Crystal & Symmetry & System & Theory & Remark & Result & observed \\
\hline
Pb2STe & P-1 & neutral S vacancy, 32-atom cell & M06-SX & - & computed max. energy gap near E_F 0.558 eV; computed HOMO-LUMO gap 0.515 eV & - \\
Ni₃Se₄O₁₀Cl₂ & C2/m & Sb_Se, on 1 of 8 sublattice sites & hybrid DFT (HSE06) & not the ground state & computed max. energy gap near E_F 2.644 eV; computed HOMO-LUMO gap 1.528 eV; net spin magnetisation per cell 11 Bohr magnetons; largest atomic spin magnetic moment 1.747 Bohr magnetons & - \\
TlCdCl₃ & Imma & Hg_Tl, on 1 of 6 sublattice sites & DFT (LDA) & - & computed max. energy gap near E_F 1.106 eV; computed HOMO-LUMO gap 0.018 eV & - \\
Pb₄S₃Te & Cm & V_S× (6-fold site), 32-atom host supercell & r²SCAN+rVV10 & - & computed max. energy gap near E_F 0.373 eV; computed HOMO-LUMO gap 0.373 eV & - \\
melilite-type Ba₂CuGe₂O₇ & - & - & optB86b-vdW & - & computed max. energy gap near E_F 1.554 eV; computed HOMO-LUMO gap 0.308 eV & - \\
Mg₃Hg₂ZnTe₆ & P3m1 & Ga_Mg (site 3 of 3), on 1 of 9 sublattice sites & hybrid DFT (HSE06) & doubtful: the k-mesh, or the interpolation on it, may be too coarse & computed max. energy gap near E_F 0.637 eV & - \\
KB2TaO6 & Pmn21 & neutral B vacancy, 40-atom cell & hybrid DFT (HSE06) & - & computed max. energy gap near E_F 2.871 eV; computed HOMO-LUMO gap 1.619 eV; net spin magnetisation per cell 1 Bohr magnetons; largest atomic spin magnetic moment 0.462 Bohr magnetons & - \\
Ba₃OS₂ & P-3m1 & Oᵢ×, 24-atom host supercell & evGW0@r²SCAN & - & computed max. energy gap near E_F 3.305 eV; computed HOMO-LUMO gap 3.305 eV & - \\
kesterite Cu₂ZnSnS₄ & - & Ta_Zn, on 1 of 5 sublattice sites & hybrid DFT (HSE06) & - & computed max. energy gap near E_F 0.738 eV; computed HOMO-LUMO gap 0.000 eV & - \\
Al7P4Sb3 & R3 & neutral P-on-Sb antisite, 42-atom cell & hybrid DFT (HSE06) & - & computed max. energy gap near E_F 1.881 eV; computed HOMO-LUMO gap 1.881 eV & - \\
MgZrTiO₅ & Cmc2₁ & - & hybrid DFT (HSE06) & - & computed max. energy gap near E_F 5.090 eV; computed HOMO-LUMO gap 5.090 eV & - \\
MgMo₃S₄ & P-1 & - & r²SCAN-L & - & computed max. energy gap near E_F 1.256 eV; computed HOMO-LUMO gap 1.256 eV & - \\
α-PbO2-type GeO₂ & - & P_Ge, on 1 of 8 sublattice sites & hybrid DFT (HSE06) & - & computed max. energy gap near E_F 3.267 eV; computed HOMO-LUMO gap 0.000 eV & undoped GeO2 (rutile, P42/mnm): band gap 4.68 eV \\
chalcopyrite AgInS₂ & - & Ti_Ag, on 1 of 8 sublattice sites & HISS & doubtful: the moment doesn't fit the electron count, so bands are partly filled on this k-mesh & computed max. energy gap near E_F 1.166 eV; computed HOMO-LUMO gap 0.000 eV; net spin magnetisation per cell 2.25 Bohr magnetons; largest atomic spin magnetic moment 1.581 Bohr magnetons & undoped AgInS2 (chalcopyrite, I-42d): band gap 1.9 eV (298 K, low-temperature form) \\
cubic antiperovskite Ca3GeO & Pm-3m & Nb substituting for Ca, 1 in 21 & r²SCAN50 & - & computed max. energy gap near E_F 2.193 eV; computed HOMO-LUMO gap 2.193 eV; net spin magnetisation per cell 3 Bohr magnetons; largest atomic spin magnetic moment 1.824 Bohr magnetons & Ca3GeO (Imma): optical gap 0.8 eV (from a Tauc plot for a direct gap, at room temperature, by diffuse reflectance, on a pressed powder) \\
AlNbO4 & P21212 & neutral O vacancy (next to 1 Al and 2 Nb), 24-atom cell & hybrid DFT (HSE06) & - & computed max. energy gap near E_F 2.570 eV; computed HOMO-LUMO gap 1.085 eV & - \\
K₂Ag₂GeSe₄ & Fddd & - & hybrid DFT (HSE06) & - & computed max. energy gap near E_F 2.084 eV; computed HOMO-LUMO gap 2.084 eV & K2Ag2GeSe4 (orthorhombic): band gap 2.0 eV \\
ScIn₄GaN₆ & P3 & Pb_In (site 1 of 2), on 1 of 12 sublattice sites & DFT (PBEsol) & - & computed max. energy gap near E_F 0.627 eV; computed HOMO-LUMO gap 0.000 eV & - \\
CaAsSe₃ & P1 & Sr_Ca (next to 7 Se), 25% Sr doping & DFT (LDA) & - & computed max. energy gap near E_F 1.091 eV; computed HOMO-LUMO gap 1.091 eV & - \\
wurtz-stannite Ag₂CdSiS₄ & - & - & r²SCAN+D3(BJ)+SOC & - & computed max. energy gap near E_F 1.560 eV; computed HOMO-LUMO gap 1.560 eV & band gap 2.56 eV (powder, diffuse reflectance) \\
AlSiCN & P3m1 & Sn_Si, on 1 of 18 sublattice sites & hybrid DFT (HSE06) & - & computed max. energy gap near E_F 4.265 eV; computed HOMO-LUMO gap 4.265 eV & - \\
SrCa2N2 & P-3m1 & As substituting for N, 1 in 12 & r²SCAN+rVV10 & - & computed max. energy gap near E_F 1.933 eV; computed HOMO-LUMO gap 1.933 eV & - \\
Cs₂MgFeC₆N₆ & Fm-3m & B_C, on 1 of 12 sublattice sites & GW (G₀W₀@r²SCAN) & - & computed max. energy gap near E_F 2.939 eV; computed HOMO-LUMO gap 2.021 eV & - \\
ZnTe & R-3m & V_Te×, 28-atom host supercell & DD-r²SCANH & - & computed max. energy gap near E_F 2.151 eV; computed HOMO-LUMO gap 2.151 eV & undoped ZnTe (F-43m): band gap 2.28 eV (298 K) \\